{"formula": "cubic perovskite BaRuO3", "sg": "Pm-3m", "case": "+1.5% shear strain between [110] and [001]", "xc": "GGA-PBE", "density of states N(E) averaged over approximately E_F ± 0.2 eV [states/eV per atom]": 0.443, "spin polarisation near the Fermi level [%]": -5.69, "largest on-site spin moment [Bohr magnetons]": 1.462}
{"formula": "W2Sn2S4Te3Se", "case": "2D sheet", "xc": "GGA-PBEsol", "density of states N(E) averaged over approximately E_F ± 0.2 eV [states/eV per atom]": 0.356}
{"formula": "PbGeCS", "sg": "P3m1", "case": "-0.5% biaxial strain in the (0001) plane", "xc": "r2SCAN+D3(BJ)", "remark": "doubtful", "density of states N(E) averaged over approximately E_F ± 0.2 eV [states/eV per atom]": 0.065}
{"formula": "NbFeSe4", "case": "2D sheet", "xc": "GGA-PBE", "density of states N(E) averaged over approximately E_F ± 0.2 eV [states/eV per atom]": 0.254}
{"formula": "CuO", "sg": "P42/mmc", "case": "-4.5% biaxial strain in the (001) plane", "xc": "GGA-PBEsol", "density of states N(E) averaged over approximately E_F ± 0.2 eV [states/eV per atom]": 0.577, "mean Fermi speed [10⁵ m/s]": 2.898}
{"formula": "α-Co", "sg": "No. 194", "xc": "r²SCAN", "density of states N(E) averaged over approximately E_F ± 0.2 eV [states/eV per atom]": 0.746, "mean Fermi speed [10⁵ m/s]": 4.120, "spin polarisation near the Fermi level [%]": -68.82, "largest on-site spin moment [Bohr magnetons]": 1.911, "expt.": "ordered moment 1.71 μB (powder, for Co)"}
{"formula": "TaMoSe4", "sg": "Cm", "case": "+2% biaxial strain in the (100) plane", "xc": "PBE+D3(BJ)", "density of states N(E) averaged over approximately E_F ± 0.2 eV [states/eV per atom]": 0.516, "ΔE vs. the undeformed cell [meV atom⁻¹]": 9.927, "mean in-plane normal stress in the tension-positive convention [GPa]": 3.879}
{"formula": "Li2CuO2", "sg": "C2/c", "case": "-1.5% uniaxial strain along [100], other dimensions held", "xc": "WC", "density of states N(E) averaged over approximately E_F ± 0.2 eV [states/eV per atom]": 0.586}
{"formula": "WMoN2", "sg": "P63/mmc", "xc": "vdW-DF-cx", "density of states N(E) averaged over approximately E_F ± 0.2 eV [states/eV per atom]": 0.342}
{"formula": "W4BTe", "sg": "I-4m2", "xc": "r2SCAN+rVV10", "density of states N(E) averaged over approximately E_F ± 0.2 eV [states/eV per atom]": 0.974}
{"formula": "hexagonal ZnSiN2", "sg": "No. 187", "xc": "PBE+D3", "density of states N(E) averaged over approximately E_F ± 0.2 eV [states/eV per atom]": 0.384, "mean Fermi speed [10⁵ m/s]": 3.468}
{"formula": "orthorhombic NbZrHfN3", "sg": "No. 44", "xc": "rev-vdW-DF2", "density of states N(E) averaged over approximately E_F ± 0.2 eV [states/eV per atom]": 0.306}
{"formula": "hexagonal TaSTe", "sg": "No. 187", "xc": "GGA-PBE", "density of states N(E) averaged over approximately E_F ± 0.2 eV [states/eV per atom]": 1.101}
{"formula": "L12 Pb3La", "sg": "No. 221", "xc": "rev-vdW-DF2", "remark": "doubtful: the k-mesh, or the interpolation on it, may be too coarse", "density of states N(E) averaged over approximately E_F ± 0.2 eV [states/eV per atom]": 0.705, "mean Fermi speed [10⁵ m/s]": 4.900}
{"formula": "NiAs-type NiTe", "sg": "No. 194", "case": "under biaxial strain of -1% in the (0001) plane", "xc": "PW91", "density of states N(E) averaged over approximately E_F ± 0.2 eV [states/eV per atom]": 0.623, "mean Fermi speed [10⁵ m/s]": 4.797, "ΔE vs. the undeformed cell [meV atom⁻¹]": 2.150, "mean in-plane normal stress in the tension-positive convention [GPa]": -1.804}
{"formula": "monoclinic SnSi3CGe3", "sg": "No. 6", "case": "under biaxial strain of +1% in the (001) plane", "xc": "r²SCAN", "density of states N(E) averaged over approximately E_F ± 0.2 eV [states/eV per atom]": 0.115, "ΔE vs. the undeformed cell [meV atom⁻¹]": 2.047, "mean in-plane normal stress in the tension-positive convention [GPa]": 1.711}
{"formula": "B2 CoAl", "sg": "Pm-3m", "xc": "LDA (VWN)", "density of states N(E) averaged over approximately E_F ± 0.2 eV [states/eV per atom]": 0.433, "mean Fermi speed [10⁵ m/s]": 3.237}
{"formula": "hexagonal SnAg3", "sg": "No. 187", "xc": "GGA-PBE", "remark": "doubtful", "density of states N(E) averaged over approximately E_F ± 0.2 eV [states/eV per atom]": 0.297, "mean Fermi speed [10⁵ m/s]": 11.05}
{"formula": "orthorhombic CoRu2Hf3As3", "sg": "No. 38", "case": "under biaxial strain of +1.5% in the (001) plane", "xc": "GGA-PBEsol", "density of states N(E) averaged over approximately E_F ± 0.2 eV [states/eV per atom]": 0.465}
{"formula": "orthorhombic Sn2Ag3Pd3", "sg": "No. 25", "xc": "GGA-PBEsol", "density of states N(E) averaged over approximately E_F ± 0.2 eV [states/eV per atom]": 0.411}
{"formula": "fcc Sb", "sg": "Fm-3m", "xc": "r²SCAN", "density of states N(E) averaged over approximately E_F ± 0.2 eV [states/eV per atom]": 0.687, "mean Fermi speed [10⁵ m/s]": 14.10}
{"formula": "orthorhombic NiCoFe3", "sg": "No. 42", "case": "under biaxial strain of -1.2% in the (100) plane", "xc": "GGA-PBEsol", "remark": "doubtful", "density of states N(E) averaged over approximately E_F ± 0.2 eV [states/eV per atom]": 0.908}
{"formula": "orthorhombic Al2In2Ba", "sg": "No. 44", "case": "under biaxial strain of +2.4% in the (001) plane", "xc": "r2SCAN+D3(BJ)", "density of states N(E) averaged over approximately E_F ± 0.2 eV [states/eV per atom]": 0.291}
{"formula": "tetragonal Sn2BaPAs", "sg": "No. 99", "xc": "r²SCAN", "density of states N(E) averaged over approximately E_F ± 0.2 eV [states/eV per atom]": 0.490}